Crystal & Symmetry & System & observed & Theory & Result \\
\hline
ZrAu$_3$ & Pmmn & - & - & r2SCAN & magnetic moment per atom 0.00 μB/atom \\
Mo & Im-3m & (111) surface & Mo (bcc, Im-3m): mean surface energy = 2.2 J/m² & r2SCAN & specific surface energy 3.21 J m-2 \\
HfZrCu$_2$Ga$_2$ & P$\bar{6}$m2 & - & - & anisotropic Eliashberg theory in r²SCAN & anisotropic Eliashberg T$_c$ (r2SCAN) 0.0 K \\
AgScSe$_2$ & P3m1 & - & AgScSe2 (orthorhombic, AgErSe2 type, P212121): density = 5.33 g/cm³ (X-ray density) & r2SCAN & density ρ 5.41 g/cm^3; ΔE vs. competing phases 21 meV/atom; atomisation energy per atom 4.25 eV/atom \\
PdSiS$_3$ & C2/m & - & - & r2SCAN & magnetic moment per atom 0.00 μB/atom \\
ferroelectric orthorhombic zirconium(IV) oxide & - & - & ZrO2 (monoclinic, P21/c): smallest direct gap = 5.3 eV (electron energy loss spectroscopy) & r2SCAN & calculated E$_g$^dir 4.52 eV \\
CuInSnSe$_4$ & I$\bar{4}$ & - & CuInSnSe4 (tetragonal): band gap = 0.71 eV & DD-r²SCANH with spin-orbit coupling & calculated band gap 1.17 eV \\
Ce$_4$N$_3$F (201) surface & Cmmm & - & - & r2SCAN & specific surface energy 0.90 J m-2 \\
ordered Hf$_{0.5}$Zr$_{0.5}$ (10$\bar{1}$1) surface & P$\bar{6}$m2 & - & - & r2SCAN & specific surface energy 1.97 J m-2 \\
Sr$_3$AlSb$_3$ & Cmce & - & - & r²SCAN+rVV10 & average volume per atom 34.1 A^3/atom \\
Gd$_3$Tl$_7$ & Cmmm & - & - & r2SCAN & average volume per atom 27.1 A^3/atom \\
Mg$_5$O$_2$(AsO$_4$)$_2$ & P$\bar{1}$ & without spin polarization & - & r²SCAN+U & E$_{form}$ -2.42 eV/atom \\
SmAl3(BO3)4 & R32 & - & - & r²SCAN+rVV10 & density ρ 4.28 g/cm^3; ΔE vs. competing phases -13 meV/atom \\
Zn$_2$InSe$_4$ & I$\bar{4}$ & - & - & r2SCAN & ρ(300 K) for 8 nm × 8 nm wire (r2SCAN, SOC-corrected where applicable) 85.0 uOhm cm; Drude relaxation time at room temperature 10.78 fs; r2SCAN Ziman electron-phonon resistivity at 77 K, SOC-corrected where applicable 12.28 uOhm cm; intraband plasma energy at the r2SCAN level 2.75 eV; r2SCAN phonon-limited temperature coefficient of resistivity α at room temperature with any correction for spin-orbit coupling 0.347 % per K; r2SCAN electrical resistivity anisotropy ratio (max/min, including any SOC correction) 1.08 \\
orthorhombic Y$_2$TiO$_5$ & Pnma & - & - & r2SCAN & minimum energy spacing between the highest and second-highest valence bands near the band edge 0.00 eV; lowest hole effective mass in any crystal direction 1.37 m_0; energy separation between the VBM and the opposite-spin valence band edge 0.00 eV; splitting between the top two valence bands at the VBM 0.02 eV \\
Tl2HgSiSe4 & I-42m & gap: own, wavelength: 589, thickness: 500 & - & r2SCAN & calculated energy of the absorption threshold above the fundamental gap 0.57 eV; calculated E$_P$ at the smallest direct gap 0.00 eV; refractive index at 589 nm 3.32; birefringence at a wavelength of 589 nm 0.009 \\